Simulation summary

According to PBE0@PBE, orthorhombic WTeO₆ [Cmmm, orthorhombic] has a theoretical band gap Eg of 3.57 eV.
Experiment gives C22F14 (P21/c) an optical gap of 1.78 eV (film, spectroscopic ellipsometry). According to ωB97X, monoclinic C₂₂F₁₄ [C2/m, monoclinic] has a theoretical band gap Eg of 7.25 eV.
Experimentally, Sn2Cu5S7 (C2) has an optical gap of 1.45 eV (film, direct, p-type, 5.3e20 cm-3 holes, Tauc plot). At the DFT (r2SCAN) level, monoclinic Sn₂Cu₅S₇ [C2, monoclinic] (+2.4% biaxial strain in the (100) plane, other dimensions held) shows a theoretical band gap Eg of 0.00 eV.
At the hybrid DFT (HSE06) level, A-site-ordered BaNdMn₂O₆ shows a theoretical band gap Eg of 0.00 eV.
According to hybrid DFT (HSE06), orthorhombic MoAgPt [Cmmm, orthorhombic] has a theoretical band gap Eg of 0.00 eV.
According to TPSSh, ZnGaAlSe2TeS [P1] has a theoretical band gap Eg of 2.25 eV.
According to hybrid DFT (HSE06), Sr3Mg3SeTeS4 [C2] has a theoretical band gap Eg of 2.73 eV.
At the r2SCAN0 level, monoclinic Fe₂P₂O₇ [P2₁/c, monoclinic] shows a theoretical band gap Eg of 5.28 eV.